Calculated properties

barite (BaSO4)
functional: r²SCAN+rVV10
volume per atom: 14.2 A^3/atom
experiment: volume = 14.46 Å³/atom (diffraction)

monoclinic Tl2Hg3S4 in No. 15
functional: revTPSS
unit cell dimension a: 11.638 Å
b lattice parameter: 6.728 Å
c-axis lattice parameter: 13.086 Å
β angle: 115.04 deg

cubic RbCaF3 in No. 221
functional: revPBE+D3
volume per atom: 18.4 A^3/atom
experiment: volume = 17.56 Å³/atom (diffraction)

orthorhombic Pb3(B3O7)(NO3) in No. 62, structure relaxed at the r²SCAN level
functional: r²SCANh
calculated VBM–CBM gap: 4.34 eV

rock-salt LiBr in Fm-3m
functional: B3LYP
ΔE_f: -1.75 eV per atom
experiment: formation enthalpy = -83.9 kcal/mol (NaCl type, 298 K)

hydrophilite (CaCl2)
functional: HSE06
calculated VBM–CBM gap: 6.89 eV
experiment: band gap = 10.5 eV (single crystal, XPS and quantum yield)

cubic perovskite TlMnCl3 in Pm-3m
functional: LDA
ΔE_f: -1.06 eV per atom

Heusler Ni2NbAl
functional: r2SCAN
ΔE_f: -0.45 eV per atom

Ni3Ti-type ZrPd3
functional: HSE06+D3
ΔE_f: -1.01 eV per atom
experiment: formation enthalpy = -338 kJ/mol

ε-FeSi in No. 198
functional: PBE0
elastic stiffness constant C33: 308 GPa
elastic stiffness constant C44: 137 GPa
elastic stiffness constant C66: 137 GPa
experiment: C44 = 125.2 GPa (single crystal, 300 K)

β-Ag2MoO4
functional: vdW-DF2
ΔE_f: -1.50 eV per atom
experiment: formation enthalpy = -206.6 kcal/mol (298 K)

orthorhombic Ni4B3
functional: PBEsol
unit cell dimension a: 11.817 Å
b lattice parameter: 2.982 Å
c-axis lattice parameter: 6.494 Å
experiment: a = 11.954, b = 2.982, c = 6.568 Å (diffraction, on the paper's own axes)

tetragonal NaInTe2 in No. 140
functional: MS2
ΔE_f: -0.60 eV per atom

Ba2SmInSe5 in Cmc21
functional: PBE
ΔE_f: -1.65 eV per atom

cubic ScF3
functional: optB88-vdW
calculated minimum direct band gap: 6.75 eV

BSb in F-43m
functional: r²SCAN-L
unit cell dimension a: 5.258 Å

trigonal CsTa3O6(SeO3)2 in No. 164
functional: r2SCAN
energy of cohesion: 5.86 eV per atom

inverse Heusler Fe2CoGa
functional: LAK
volume per atom: 12.7 A^3/atom
experiment: Fe2CoGa (Fm-3m): volume = 11.99 Å³/atom (diffraction)

Sm-211 (BaSm2CuO5)
functional: HSE06
remark: 4f levels left out
calculated minimum direct band gap: 3.75 eV

orthorhombic TlPbI3 in No. 63
functional: r²SCAN+D3
ΔE_f: -0.75 eV per atom

tetragonal U3Si
functional: rev-vdW-DF2
ΔE_f: -0.24 eV per atom
experiment: formation enthalpy = -105 kJ/mol (at 298 K, by calorimetry)

monoclinic Na2ZnGe2S6 in No. 9, structure relaxed at the r²SCAN level
functional: LC-ωPBE
calculated VBM–CBM gap: 8.55 eV
experiment: band gap = 3.25 eV

gray As in No. 166
functional: revPBE
remark: it relaxed far from the starting structure
unit cell dimension a: 3.636 Å
c-axis lattice parameter: 24.272 Å
experiment: a = 3.76, c = 10.548 Å (α (metallic, rhombohedral), 299 K)

hexagonal Fe2P
functional: PBE+D3
elastic stiffness constant C33: 328 GPa
elastic stiffness constant C44: 122 GPa
elastic stiffness constant C66: 105 GPa